Computed values

orthorhombic MnHfN$_{2}$ (No. 33) by DFT-r2SCAN → bulk modulus 137 GPa
monoclinic CuHgO$_{2}$ (No. 12) by r2SCAN+U+rVV10 → bulk modulus 47 GPa
monoclinic BeMnF$_{6}$ (No. 9) by DFT-r2SCAN → bulk modulus 22 GPa
SnS (P213) by r2SCAN+rVV10 → bulk modulus 27 GPa [measured: SnS (Pnma): bulk modulus 36.6 GPa (synchrotron powder XRD under pressure)]